DFT results

- CaBiS2Cl (space group C2/m, No. 12): r²SCAN (remark: without LO-TO splitting) maximum zone-center phonon frequency (no LO-TO splitting) 307 cm-1
- α-VIr (space group Cmmm, No. 65): HSE average volume per atom 13 Å^3/atom [experiment: volume = 13.67 Å³/atom (diffraction)]
- In2AlGaSe4 (space group P1): GW (G₀W₀@HSE06) computed E_g 1.9 eV
- ordered Sr0.5Ca0.5Br (space group R-3m, No. 166): HSE lowest optical phonon frequency at Γ (imaginary shown as negative) 25.77 cm-1
- YSc5N6 (space group P-3m1, No. 164): GGA-PBEsol DOS near E_F (about ±0.4 eV) 0.043 states/eV per atom, G_Hill 155.3 GPa, aggregate Young's modulus Y (VRH) 371.5 GPa, C11 408.6 GPa, C12 101.6 GPa, C13 98.00 GPa
- TiMoCu (space group P4/nmm, No. 129), ε_biax = +1.5% in the (100) plane, all other strains zero: r²SCAN DOS near E_F (about ±0.2 eV) 0.501 states/eV per atom, free-carrier plasma energy averaged over all directions 4.439 eV, orientation-averaged ρλ product 12.10 10⁻¹⁶ Ω m², E_strained − E_unstrained 8.449 meV/atom, average in-plane normal stress (+ tensile, − compressive) 5.876 GPa
- Sr3Ga2SnSi (space group Imm2): vdW-DF3-opt2 average volume per atom 28 Å^3/atom
- ClBr (space group P21/c, No. 14): B1WC computed E_g (direct) 2.654 eV
- ordered MoTe0.25S0.25Se1.5 (space group Cm, No. 8): MACE-MPA-0+D3(BJ) (machine-learned potential) compression modulus 53 GPa
- Al2NP (space group R3m, No. 160), at a pressure of 10 GPa: r2SCAN0 (remark: doubtful) computed E_g (direct) 1.285 eV
- NaBa2AgBr6 (space group R3, No. 146), at a pressure of 0.5 GPa: GGA-PBEsol average volume per atom 33 Å^3/atom
- ordered CdSe0.6Te0.4 (space group Imm2, No. 44), under biaxial strain of -1.6% in the (010) plane: r²SCAN (remark: without LO-TO splitting) maximum zone-center phonon frequency (no LO-TO splitting) 191 cm-1